DFT results

Within r2SCAN, CuAl2-type FeGe2 (biaxial ε∥ = +1.6%, (110) plane) (remark: without LO-TO splitting) is found to have a highest Γ-point phonon frequency of 280 cm⁻¹.
tetragonal Mg-Zr-Cu compound Mg2ZrCu in I4/mmm was studied in PBEsol (remark: without LO-TO splitting), where its highest Γ-point phonon frequency equals 266 cm⁻¹.
Within MACE-MPA-0 (machine-learned potential), tetragonal Sc-Zr-Zn-Hg compound Sc8Zr2ZnHg in I4/mmm (remark: without LO-TO splitting) is found to have a highest Γ-point phonon frequency of 196 cm⁻¹.
Within r2SCAN, tetragonal Sr2ZnS2F2 in P-4m2 (remark: without LO-TO splitting) is found to have a highest Γ-point phonon frequency of 348 cm⁻¹.
Within PBEsol, monoclinic Sn7S2Se2Te3 in C2/m (remark: without LO-TO splitting) is found to have a highest Γ-point phonon frequency of 178 cm⁻¹.
rhombohedral cadmium manganese titanium oxide (CdMn2TiO6) in R3 was studied in PBEsol (remark: without LO-TO splitting), where its highest Γ-point phonon frequency equals 616 cm⁻¹.
hexagonal NaICl2 in P63/mmc was studied in HSE06 (remark: without LO-TO splitting), where its highest Γ-point phonon frequency equals 292 cm⁻¹.
Within PBEsol, trigonal strontium ruthenium oxide (SrRu2O6) in P-31m (strained +2.25% in shear between [1-100] and [0001]) (remark: without LO-TO splitting) is found to have a highest Γ-point phonon frequency of 653 cm⁻¹. Experiment gives unstrained SrRu2O6 (layered hexagonal, Ru honeycomb, P-31m) a highest zone-centre phonon of 632.5 cm⁻¹ (powder, 300 K, polarized Raman).